Calculated properties

Ag2GaAlTe4 (I-4) / r2SCAN+rVV10 / bulk modulus 50 GPa
Zr5CdPb3 (P6_3/mcm, no. 193) / r²SCAN / bulk modulus 105 GPa
rock-salt lanthanum monosulfide (Fm-3m, no. 225) / r²SCAN / bulk modulus 85 GPa; vs experiment: bulk modulus = 89 GPa (powder, synchrotron X-ray diffraction in a diamond anvil cell)
alpha-lanthanum metaborate / r²SCAN / bulk modulus 128 GPa
ScPd6In8 (R-3) / r²SCAN / bulk modulus 105 GPa
SrPb2(BO3)2 (P-3, no. 147) / r2SCAN+rVV10 / bulk modulus 32 GPa
orthorhombic La2CoO4 (Cmce) / r²SCAN / bulk modulus 137 GPa
PdZrF6 (R-3, no. 148) / r²SCAN / bulk modulus 12 GPa
Mo5GaC2 (Immm, no. 71) / r²SCAN / bulk modulus 265 GPa
ZrTi3 (P6/mmm, no. 191) / r²SCAN / bulk modulus 99 GPa
Fe5GeB2 (I4/mcm) / r²SCAN / bulk modulus 196 GPa
CdSnGeAsP (P1, no. 1) / r²SCAN / bulk modulus 60 GPa